* Cd1 Hg2 Mg1 Se4 (P-1, no. 2), (010) plane strained biaxially by -1.2%: DFT (PBEsol) V/N 24.9 Å3/atom
* F2 H18 N2 Pd1 Sn6 (C2/m, no. 12): r²SCAN+rVV10 V/N 15.2 Å3/atom
* S1 Se3 Sn2 (Cm, no. 8): rVV10 V/N 32.0 Å3/atom
* Cu3 Mo1 Ni3 Ru1 (Amm2, no. 38): DFT (r2SCAN) V/N 12.1 Å3/atom
* B3 Cr5 (I4/mcm, no. 140): r²SCAN-L V/N 9.0 Å3/atom [measured: volume 9.18 Å³/atom (diffraction)]
* Co9 Ga1 Sc2 (P4/mmm, no. 123): DFT (PBEsol) V/N 11.9 Å3/atom
* Al2 Co3 W3 (R32, no. 155): N12 V/N 13.3 Å3/atom
* ZrTi2MoZn2 (Cmmm), -1.5% uniaxial strain along [001]: HSE12s V/N 16.7 Å3/atom
* C28H26N4S4 (P-1, no. 2), under 1.5 GPa: HSE06+D3(BJ) V/N 9.3 Å3/atom [measured: C28H26N4S4 (P-1) at ambient pressure: volume 10.55 Å³/atom (133 K, diffraction)]
* Mn3 Sn1 (Pm-3n, no. 223): r²SCAN+rVV10 (remark: not the ground state) V/N 16.6 Å3/atom [measured: Mn3 Sn1 (P63/mmc): volume 15.77 Å³/atom (diffraction)]
* C4 Hf1 Nb1 Ta1 W1 (Cm, no. 8): DFT (r2SCAN) V/N 11.2 Å3/atom
* Co9CuSn2 (P-3m1): hybrid DFT (HSE06) (remark: doubtful) V/N 13.4 Å3/atom